Task: estimate the DFT (PBE) result for Fe2 Ga1 P1 (space group P2_1).
Answer: calculated band gap E_g 0.00 eV

Q: What does r2SCAN meta-GGA give for Cd1 Cu1 O8 W2 (space group P2)?
A: The calculated band gap E_g is 0.00 eV.

Task: estimate the DFT (PBE) result for Ir1 O8 Ru1 Ti2 (space group Cmm2).
Answer: calculated band gap E_g 0.00 eV

Task: estimate the BLYP result for ferrous oxide (FeO) (space group Fm-3m) (input structure in space group R-3m).
Answer: calculated band gap E_g 0.00 eV

Task: estimate the DFT (PBE) result for Hf3GeO8 (space group P-4m2).
Answer: calculated band gap E_g 1.03 eV

Task: estimate the DFT (PBE) result for Ga4 In4 S1 Se6 Te1 (space group Amm2).
Answer: calculated band gap E_g 0.00 eV

Task: estimate the DFT (PBE) result for a sheet of BiSbS3 (-1.5% uniaxial strain in its plane, at right angles to a shortest lattice vector).
Answer: calculated band gap E_g 0.86 eV

Q: What does HSEsol give for NaCuO (space group Cmme) (on the lattice of AgCuO)?
A: The calculated band gap E_g is 2.80 eV.

Q: What does GW (G0W0@PBE) give for HfTiO4 (space group I-4m2) (+3% uniaxial strain along [001])?
A: The calculated band gap E_g is 4.15 eV.
When HfTiO4 (orthorhombic, Pbcn) is measured, the optical gap is 3.42 eV (film, as deposited, indirect allowed transition, XPS Hf:Ti 0.48:0.52, optical absorption).

Q: What does PW91 give for hydrophilite (calcium dichloride)?
A: The calculated band gap E_g is 5.30 eV.
When it is measured, the band gap is 10.5 eV (single crystal, XPS and quantum yield).

Q: What does PBEsol0 give for HfO2 (space group Pca21)?
A: The calculated band gap E_g is 6.72 eV.
Experiment gives HfO2 (phase not stated) a band gap of 5.8 eV (approximate value).

Q: What does DFT (PBE) give for Al1 O6 Sc3 (space group Pm)?
A: The calculated band gap E_g is 2.56 eV.

Q: What does HSEsol give for O4 Sn3 Zn1 (space group I4mm) (-1% strain applied along the [001] axis)?
A: The calculated band gap E_g is 1.87 eV.

Task: estimate the r2SCAN meta-GGA result for Ba1 Ga1 La1 O4 (space group I4mm) (-1.5% strain applied along the [001] axis).
Answer: calculated band gap E_g 3.49 eV

Task: estimate the DFT (PBE) result for Ca3Cu2O4Cl2 (space group I4/mmm) (-1.2% uniaxial strain along [001]).
Answer: calculated band gap E_g 0.00 eV
Experimentally, unstrained Ca3Cu2O4Cl2 (I4/mmm) has a band gap of 1.4 eV (single crystal, 77 K, scanning tunnelling spectroscopy).

Task: estimate the HSE06 hybrid DFT result for a sheet of GeSe2 (on the lattice of GeS2).
Answer: calculated band gap E_g 1.44 eV